DFT results

When wurtzite lanthanum mononitride (space group P6₃mc, #186) is calculated with the Bethe-Salpeter equation (on r²SCAN's bands), the BSE-calculated electron–hole binding energy of the lowest-lying spin-singlet exciton is 0.162 eV.
When Ra₂LuSbO₆ (space group Fm3̄m, #225) is calculated with an optimally tuned hybrid (PBE-based, with a spin-orbit correction), the calculated difference between the minimum direct gap and the fundamental gap with the optimally tuned hybrid functional is 0.00 eV.
We ran Boltzmann equation in r²SCAN on OsAsTe (space group P2₁/c, #14) (temperature: 300) and found that its κ_l,avg at T = 300 K (r²SCAN) is 25.3 W/m·K, its lattice thermal conductivity along the least conductive direction at 300 K (BTE, r2SCAN) is 24.48 W/m·K, its κ_L,max/κ_L,min at 300 K (r2SCAN, BTE) is 1.10, its average phonon broadening relative to mode frequency at 300 K from the BTE with the r2SCAN functional is 0.2 % and its proportion of κ_L due to wave-like phonon tunnelling at 300 K (Boltzmann equation, r2SCAN) is 0.0 %.
We ran DD-RSH-CAM with spin-orbit coupling on KSbP₂S₆ (space group P2₁, #4) and found that its calculated electronic band gap is 3.51 eV. When it is measured, the optical gap is 2.9 eV (give or take 0.1, at room temperature, by diffuse reflectance, on a powder).
When La₂AsH₃ (space group P3̄m1, #164) (temperature: 300, bands: hse06, carriers: holes, doping: 19) is calculated with phonons at Γ and the response to a field (r²SCAN), the static dielectric constant used in AMSET is 27.1 and the effective PO phonon energy ħω_PO is 58 meV.
We ran hybrid DFT (HSE06) on SrMnInH₆ (space group F4̄3m, #216) and found that its calculated electronic band gap is 1.86 eV.
When RhCd2 (space group I4/mmm) is calculated with DFT (r2SCAN), the crystal density is 10.17 g/cc, the cohesive energy is 2.66 eV atom⁻¹ and the DOS at E_F is 0.28 per eV per atom.
When AcCd₃N₃ (space group P6₃/mmc, #194) is calculated with hybrid DFT (HSE06), the mean atomic volume is 17.2 Å3/atom.
We ran r²SCAN+rVV10 on NaLaGeI6 (space group P312) and found that its net magnetic moment μ is 0.00 μ_B/atom.
We ran r²SCAN+D4 on Mo2BTeSe4 (space group P-3m1) and found that its mean atomic volume is 20.9 Å3/atom.
When cubic antiperovskite manganese copper nitride is calculated with DFT-PBE, the maximum atomic magnetic moment μ_max is 2.47 μ_B, the spontaneous magnetization is 0.00 T, the absolute spin polarisation at the Fermi level is 0.0 % and the energy advantage of parallel spin alignment over the best alternative arrangement is -108 meV per magnetic atom. In experiments on Mn3CuN (tetragonal, P4/mmm), the ordered moment is 2.85 μB (for Mn, Mn I and II sites, approximate).
We ran DFT (r2SCAN) on Hf₃SiO₈ (space group Cm, #8) and found that its ε(0) is 18.6.
We ran hybrid DFT (HSE06) on chalcopyrite AgGaS2 (space group I-42d) and found that its heat of formation is -0.64 eV atom⁻¹. Measurements on AgGaS2 (I-42d) find a formation enthalpy of -302.8 kJ/mol (298 K, EMF).
We ran DD-r²SCANH on NaCa₂SiN₃ (space group C2/m, #12) and found that its calculated electronic band gap is 4.31 eV.
When Bi₂(CO₃)₂(SO₄) (space group P4̄2₁m, #113) is calculated with DFT (r2SCAN), the heat of formation is -1.42 eV atom⁻¹.
When Ca5MgTi6O18 (space group P3) is calculated with DFT (r2SCAN), the crystal density is 3.95 g/cc and the cohesive energy is 6.43 eV atom⁻¹.